[PET-OMat-S (machine-learned potential)] Fe3Co3Pt2 (Pmmm, orthorhombic): formation energy = -0.11 eV per atom
[GGA-PBEsol] ZrTiO4 (R-3m): modulus of rigidity (Hill average) = 100.5 GPa, E_VRH = 267.3 GPa, elastic constant C11 = 391.3 GPa, elastic constant C12 = 166.6 GPa, elastic constant C13 = 225.2 GPa; vs lab value: ZrTiO4 (alloy, Pbcn): Young's modulus 161 GPa (impulse excitation on ceramics of several porosities)
[PW91] TlAlPAs (Pmm2, orthorhombic): formation energy = -0.19 eV per atom
[GGA-PBE] Hf2SnSiO8 (I-4m2), +3% biaxial strain in the (001) plane, other dimensions held (remark: without LO-TO splitting): ω_max(Γ) = 864 cm-1
[GGA-PBEsol] Zr3Sn (Fm-3m, cubic), +1.5% uniaxial strain along [111]: lowest optical-branch frequency at the BZ center (negative for an imaginary mode) = 119.9 cm-1
[GGA-PBEsol] Ga7AlP3As5 (Pm), -1% biaxial strain in the (001) plane: maximum distance from Al to its first-shell neighbors = 2.427 Å, strain perpendicular to the (001) plane = 0.477 %
[DFT-LDA] FeNiP (P-62m, hexagonal): net magnetization = 0.39 Bohr magnetons per atom
[DFT-LDA] 3R-MoS2 (R3m, rhombohedral), +0.8% uniaxial strain along [11-20]: theoretical Eg^dir = 1.805 eV
[PW91] alpha-RuP4 (remark: doubtful: it includes the strain energy of another functional's geometry): formation energy = -0.45 eV per atom
[PET-OMat-S (machine-learned potential)] BaYbPBr (R3m), -3.6% uniaxial strain along [0001] (remark: doubtful: it relaxed to a cell whose proportions differ from the given one's by over 8%): average volume per atom = 28.9 Å3/atom
[DFT-LDA] HfSSe (P3m1, trigonal), -1.5% biaxial strain in the (0001) plane: lowest optical-branch frequency at the BZ center (negative for an imaginary mode) = 106.3 cm-1
[HSE06@PBE] HfZrCl8 (P-1), -2.4% biaxial strain in the (100) plane: theoretical band gap Eg = 5.12 eV